Calculated properties

MACE-MPA-0 (machine-learned potential) gives orthorhombic Ag5Ni (Cmmm, orthorhombic) a frequency of the lowest Γ-point optical mode (negative values denote imaginary frequencies) of 86.49 1/cm. rVV10 gives tetragonal SiCl4 (I-42m, tetragonal) (at the lattice parameters of SiBr4) a frequency of the lowest Γ-point optical mode (negative values denote imaginary frequencies) of 33.11 1/cm. DFT-PBEsol gives CaZn2La (Fm-3m) an average volume per atom of 24.4 A^3/atom. r2SCAN+D3(BJ) predicts that triclinic Au2P2Se3S (P1, triclinic) has a mass density of 6.506 g/cm^3, an avg. NN distance r_NN of 2.195 Å, a lattice parameter along the a axis of 5.673 Å, a length of lattice vector b of 5.674 Å, a c of 6.265 Å and a mean S NN distance of 2.117 Å. DFT-r2SCAN gives tetragonal AuPtSc (I4mm, tetragonal) a ρλ perpendicular to the c-axis of 15.94 10⁻¹⁶ Ω m² and a (ρλ)_c of 10.54 10⁻¹⁶ Ω m². SevenNet-0 (machine-learned potential) gives rhombohedral Zn3Cd2Se4Te (R3m, rhombohedral) (remark: without LO-TO splitting) a top zone-centre optical mode of 206 1/cm. HISS gives tetragonal B4CO4 (I-4, tetragonal) a calculated direct gap E_g,dir of 8.318 eV, a hole effective mass m_h* harmonically averaged over directions of 1.727 m₀, a modulus of rigidity (Hill average) of 249.7 GPa, a VRH Young's modulus of 579.2 GPa, a C11 of 549.5 GPa and a C12 of 172.8 GPa. DFT-r2SCAN gives trigonal GeSe2 (P3_121, trigonal) an average volume per atom of 27.4 A^3/atom. TM predicts that Cs2LiIrBr6 (P-3m1) has an E_f of -1.40 eV per atom. LDA (VWN) predicts that tetragonal AuNiPd4 (P4/mmm, tetragonal) has a density of electronic states g(E) within roughly 0.2 eV on either side of the Fermi level of 1.350 states/eV per atom, a spin polarization near the Fermi level of -37.90 % and a maximum site-projected spin moment of 0.870 Bohr magnetons. PBE0 gives monoclinic In2O3 (C2/m, monoclinic) (uniaxial [100] strain of -1.5%) an average volume per atom of 12.1 A^3/atom. When unstrained In2O3 (R-3c) is measured, the volume is 12.61 Å³/atom (diffraction). DFT-r2SCAN gives Mg2TeS (P-4m2) a highest Γ-point phonon frequency of the simulation cell of 321.4 1/cm and a ΔE_mix vs. F-43m MgTe and F-43m MgS of 54.12 meV per atom. SevenNet-0 (machine-learned potential) predicts that tetragonal InLa3Ag2 (P4/mmm, tetragonal) has an E_f of -0.36 eV per atom. DFT-HSE06 gives orthorhombic InTi2Hf3 (Cmmm, orthorhombic) a density of electronic states g(E) within roughly 0.2 eV on either side of the Fermi level of 0.764 states/eV per atom. DFT-r2SCAN gives Ba2CaNbO6 (C2/m) (-1.5% uniaxial strain along [100]) a frequency of the lowest Γ-point optical mode (negative values denote imaginary frequencies) of 31.95 1/cm. DFT-r2SCAN predicts that orthorhombic Nb3Ta (Cmcm, orthorhombic) has an average volume per atom of 18.0 A^3/atom. r2SCAN+D3(BJ) gives In2Ga2Se3Te (Cm) (+1% biaxial strain in the (100) plane) a frequency of the lowest Γ-point optical mode (negative values denote imaginary frequencies) of 44.21 1/cm. rev-vdW-DF2 predicts that SrAgSi (I-4m2) has a density of electronic states g(E) within roughly 0.2 eV on either side of the Fermi level of 0.590 states/eV per atom. HISS gives tetragonal GaTa3 (P4/mmm, tetragonal) an average volume per atom of 17.0 A^3/atom. DFT-PBEsol gives cubic Pt3HfB (Pm-3m, cubic) (at the lattice parameters of HfRh3B) (remark: without LO-TO splitting) a top zone-centre optical mode of 637 1/cm. MVS predicts that monoclinic Nb4S5Se3 (Cm, monoclinic) has a density of electronic states g(E) within roughly 0.4 eV on either side of the Fermi level of 0.638 states/eV per atom. DFT-PBEsol gives tetragonal TiWTa4 (P4/mmm, tetragonal) a frequency of the lowest Γ-point optical mode (negative values denote imaginary frequencies) of 55.09 1/cm, a phonon resistivity ρ_ph perpendicular to c at T = 300 K of 33.56 μΩ·cm, a phonon-limited resistivity along the c axis at 300 K of 45.84 μΩ·cm, an e-ph coupling constant of 1.545 and a 300 K electron mean free path of 1.693 nm. DFT-PBEsol gives HfTiPd (P4/nmm) a frequency of the lowest Γ-point optical mode (negative values denote imaginary frequencies) of 78.34 1/cm. PET-MAD-S 1.6+D3(BJ) (machine-learned potential) gives trigonal Ga6PAs5 (P3m1, trigonal) an E_f of -0.44 eV per atom. DFT-r2SCAN predicts that rhombohedral AlSc3Mg2O8 (R-3m, rhombohedral) has an E_f of -3.49 eV per atom. DFT-r2SCAN gives monoclinic Ga2BNP2 (Cm, monoclinic) a calculated direct gap E_g,dir of 0.951 eV. DFT-PBEsol predicts that trigonal Re2WO8 (P-3m1, trigonal) (remark: doubtful: it includes the strain energy of another functional's geometry) has an E_f of -1.66 eV per atom. DFT-HSE06 gives WPt3S8 (P-3m1) (remark: doubtful: it includes the strain energy of another functional's geometry) an E_f of -0.42 eV per atom. WC gives cubic Zr3MgN (Pm-3m, cubic) a frequency of the lowest Γ-point optical mode (negative values denote imaginary frequencies) of 175.1 1/cm. PET-MAD-S 1.6 (machine-learned potential) predicts that hexagonal Ga4SrBa3Si4 (P-6m2, hexagonal) (-2.25% [0001] uniaxial strain, lateral dimensions fixed) has an energy relative to the unstrained structure of 3.952 meV per atom and a σ (uniaxial, tension positive) of -2.227 GPa. PBEsol+SOC gives cubic GaCo2Ta (Fm-3m, cubic) (ε_biax = -3.6% in the (001) plane, all other strains zero) a density of electronic states g(E) within roughly 0.2 eV on either side of the Fermi level of 0.667 states/eV per atom, a maximum site-projected spin moment of 0.785 Bohr magnetons and a magnitude of the largest atomic orbital magnetic moment of 0.045 Bohr magnetons. r2SCAN+D3(BJ) gives BaHOAt (C2/m) an average electron effective mass of 0.29 m₀.